DFT results

According to hybrid DFT (HSE06), Cd2Zn4S2TeSe3 [Cm] (+2% uniaxial strain along [001]) has a theoretical smallest direct gap of 1.664 eV, an energy relative to the unstrained cell of 1.903 meV/atom and a uniaxial stress, positive in tension of 1.347 GPa. According to SevenNet-0 (machine-learned potential), Pb3Ge2O7 [R-3c] has a formation energy of -1.49 eV per atom. According to DFT (r2SCAN), Ba2CdSe2F2 [P-4m2] (+3.6% shear strain between [100] and [001]) has a theoretical band gap of 2.38 eV. According to DFT (r2SCAN), 87R-carborundum [R3m] (+1.6% biaxial strain in the (0001) plane) has an energy relative to the unstrained cell of 9.920 meV/atom and a mean in-plane stress, positive in tension of 9.314 GPa. At the GFN1-xTB (tight binding) level, Rh7Li [Fm-3m] shows a volume of 13.6 Å³ per atom. According to rev-vdW-DF2, niobium(IV) telluride (NbTe2) [P63/mmc] (+1% biaxial strain in the (0001) plane) has a density of states within about 0.4 eV of the Fermi level of 0.668 states/eV per atom, an energy relative to the unstrained cell of 1.842 meV/atom and a mean in-plane stress, positive in tension of 1.241 GPa. According to HISS, Y6NiGe2 [P-62m] (-2% biaxial strain in the (10-10) plane) has a density of states within about 0.2 eV of the Fermi level of 1.040 states/eV per atom. At the MACE-MPA-0 (machine-learned potential) level, Ag2CuAl4 [R3m] shows an elastic constant C44 of 30.63 GPa, a Poisson's ratio (Hill average) of 0.349, a longitudinal speed of sound in a polycrystal of 4.659 km/s, a transverse speed of sound in a polycrystal of 2.241 km/s and an elastic Debye temperature of 298.2 K. According to RPA@r2SCAN, MgCeNi2P2 [P-3m1] has a formation energy of -0.96 eV per atom. At the rev-vdW-DF2 level, YAgSTe [R-3m] shows a theoretical smallest direct gap of 1.834 eV. At the mBJ level, Li4Sr4As3P [Pm] (at 3 GPa) shows an electron effective mass of 0.52 electron masses. At the DFT (r2SCAN) level, Ta2CrGe3C6 [P3m1] shows a density of 7.681 g/cm³, a mean distance to the nearest neighbour of 2.003 Å, a lattice constant a of 3.267 Å, a lattice constant c of 16.46 Å and a mean distance from the Cr site to its 4 nearest neighbours of 1.989 Å. At the SCAN level, CaSc2FeS6 [R-3] (remark: doubtful: it includes the strain energy of another functional's geometry) shows a formation energy of -1.52 eV per atom. At the SG4 level, YGaSnSi [P4/mmm] (+1% biaxial strain in the (110) plane) (remark: doubtful) shows a density of states within about 0.2 eV of the Fermi level of 0.405 states/eV per atom. According to r2SCAN+rVV10, InAl4BAs6 [Cm] has a hole mass (harmonic mean over directions) of 0.209 m_e and a median energy of the optical transitions of 4.605 eV. At the HSE12s level, antiperovskite Ca3SnO [Pm-3m] (+0.75% uniaxial strain along [111]) (remark: doubtful) shows a theoretical band gap of 0.41 eV. At the DFT (r2SCAN) level, Na2LiCoH6 [P-3m1] (remark: without LO-TO splitting) shows a highest zone-center phonon of 1823 cm⁻¹. At the SevenNet-l3i5 (machine-learned potential) level, Nb2CrMn [Fm-3m] shows a longitudinal speed of sound in a polycrystal of 6.001 km/s, a transverse speed of sound in a polycrystal of 2.183 km/s and an elastic Debye temperature of 301.1 K. According to PET-OMat-S (machine-learned potential), MgTaCoAu [P4mm] has a volume of 16.4 Å³ per atom. According to DFT (LDA), Al3B3Sb4As2 [P3m1] has a density of states within about 0.4 eV of the Fermi level of 0.102 states/eV per atom. According to DFT (PBEsol), Zr4Rh4SbAs3 [P-43m] (-1.5% uniaxial strain along [001]) has a hole mass (harmonic mean over directions) of 0.381 m_e, an energy relative to the unstrained cell of 2.054 meV/atom and a uniaxial stress, positive in tension of -2.291 GPa. At the DFT (r2SCAN) level, Mo2WRu4Co [C2/m] (at 5 GPa) shows a longest distance from Ru to its first shell of neighbours of 2.706 Å and a change in volume of -1.565 %. According to PET-MAD-S 1.6 (machine-learned potential), In2GaAs3 [I4/mmm] has a volume of 21.7 Å³ per atom. According to DFT (r2SCAN), CsNaHgBi [R3m] has a formation energy of -0.33 eV per atom. According to hybrid DFT (HSE06), FeCo2Al3 [I4/mmm] has a theoretical band gap of 0.00 eV. As measured, NaF (Fm-3m) has a static permittivity of 5.05 (tabulated). According to DFT (PBEsol), rock-salt sodium fluoride has a static dielectric constant of 5.1. At the HISS+SOC level, In2AlSb3 [I4/mmm] shows a theoretical band gap of 0.00 eV. According to DFT (PBEsol), Ag2Cr2SnS6 [C2/m] (C2/m order with 33% unlike pairs) (remark: doubtful: the cells may differ in a second way, such as a distortion that only some of them made, so their differences needn't come from the stated change) has an energy relative to the C2/m order with 67% unlike pairs of -5.007 meV/atom. According to hybrid DFT (HSE06), indium monobismuthide (InBi) [P4/nmm] (-3.6% biaxial strain in the (100) plane) (remark: doubtful) has a mean Fermi velocity of 6.880 10⁵ m/s. According to SevenNet-0 (machine-learned potential), TaMn3Pd12 [P4/mmm] has a formation energy of -0.30 eV per atom. According to DFT (PBEsol), MoSi4C5 [R3m] (-1% biaxial strain in the (0001) plane) has a density of states within about 0.2 eV of the Fermi level of 0.148 states/eV per atom, an energy relative to the unstrained cell of 3.949 meV/atom and a mean in-plane stress, positive in tension of -5.794 GPa. According to hybrid DFT (HSE06), HfZnGa2 [P4/mmm] has a theoretical band gap of 0.00 eV.